Calculated properties

When hexagonal Ba1 Ca1 H1 N1 (space group P6₃mc, no. 186) (-1.2% [0001] uniaxial strain) is calculated with HSE06, the calculated band gap is 2.73 eV.
When MgGa2SnN4 (space group Pmm2) is calculated with PET-MAD-S 1.6 (machine-learned potential) (remark: without LO-TO splitting), the top optical phonon is 763 cm-1.
When tetragonal Cr1 Ni2 Rh1 (space group I4̄m2, no. 119) is calculated with r2SCAN, the density of states within about 0.4 eV of the Fermi level is 1.103 states/eV per atom and the largest spin moment on one atom is 2.539 μB.
We ran HSE06 on cubic C4 Co1 Li1 O4 (space group P4̄3m, no. 215) and found that its calculated smallest direct gap is 5.424 eV.
We ran SevenNet-0 (machine-learned potential) on hexagonal Al23 Ta4 (space group P6₃/mmc, no. 194) (constrained to the V₄Al₂₃ lattice) (remark: without LO-TO splitting) and found that its top optical phonon is 439 cm-1.
When rhombohedral Co5 Cu3 (space group R3̄m, no. 166) (+1.5% isotropic strain within the (0001) plane) is calculated with PBEsol, the strain normal to the (0001) plane is -0.852 %.
When monoclinic Mo1 Te6 Zr2 (space group C2/m, no. 12) is calculated with rev-vdW-DF2, the volume is 27.7 Å³/atom.
We ran GW (G₀W₀@r²SCAN) on orthorhombic Ge1 Li8 O8 Sn1 (space group Amm2, no. 38) and found that its onset of strong absorption (10 per μm) is 6.363 eV, its reflectance at 589 nm is 5.947 %, its refractive index at 589 nm is 1.645, its extinction coefficient at 589 nm is 0.000, its refractive index at 193 nm is 1.995 and its extinction coefficient at 193 nm is 0.170.
When PbCu3InS4 (space group Ama2) is calculated with r2SCAN, the volume is 20.2 Å³/atom.
When triclinic Au2 Mg1 Se1 Si1 Te3 (space group P1, no. 1) is calculated with vdW-DF-cx, the mean electron mass is 0.69 m_e.
We ran PBEsol on Co2AuCu2In (space group P3m1) (at 16 GPa) and found that its change in volume is -7.782 %.
We ran rev-vdW-DF2 on tetragonal europium oxybromide (space group P4/nmm, no. 129) (+2.4% [001] uniaxial strain) and found that its net moment is 2.00 μB/atom.
When hexagonal Au1 In3 Pt2 Y3 (space group P6̄2m, no. 189) is calculated with PBEsol, the density of states within about 0.2 eV of the Fermi level is 0.534 states/eV per atom.
We ran PBEsol on cubic C1 Mg1 Ti3 (space group Pm3̄m, no. 221) (constrained to the MgZr₃C lattice) and found that its density of states within about 0.2 eV of the Fermi level is 0.787 states/eV per atom.
When Ta2SnS2Se4 (space group P3m1) is calculated with rev-vdW-DF2, the energy of formation is -0.60 eV/atom.
We ran r2SCAN on cubic As1 Bi1 N2 Sr6 (space group Fm3̄m, no. 225) and found that its energy of formation is -1.08 eV/atom.
We ran r²SCAN-L on rhombohedral Cd1 Hg1 Te5 Zn3 (space group R3m, no. 160) (remark: doubtful: it includes the strain energy of another functional's geometry) and found that its energy of formation is -0.43 eV/atom.
When tetragonal Fe1 La1 Ru1 Si2 (space group I4̄m2, no. 119) is calculated with PET-OMat-S (machine-learned potential), the bulk modulus is 113 GPa.
In the lab, unstrained VRu (Pm-3m) shows a volume of 13.50 Å³/atom (diffraction). We ran AM05 on B2 VRu (space group Pm-3m) (+2.4% uniaxial strain along [111]) and found that its volume is 13.2 Å³/atom.
We ran r2SCAN on monoclinic Lu6 Se5 (space group C2/m, no. 12) (+0.8% isotropic strain within the (001) plane) and found that its lattice constant a is 6.860 Å, its lattice constant b is 11.87 Å, its lattice constant c is 6.750 Å, its density is 9.312 g/cm³, its mean distance to the nearest neighbour is 2.793 Å and its shortest distance from Lu to its first shell of neighbours is 2.791 Å.
We ran HISS on orthorhombic C1 Sr3 (space group Cmme, no. 67) and found that its volume is 37.8 Å³/atom.
When SrMnWO6 (space group P312) is calculated with PBEsol, the lowest optical phonon at the zone centre (negative if imaginary) is 77.92 cm⁻¹.
We ran mBJ on zinc blende magnesium selenide (-3% isotropic strain within the (001) plane) and found that its median energy of the optical transitions is 7.391 eV.
When hexagonal Pd2 Sb1 Sc1 (space group P6₃/mmc, no. 194) is calculated with HSE06, the energy of formation is -1.00 eV/atom.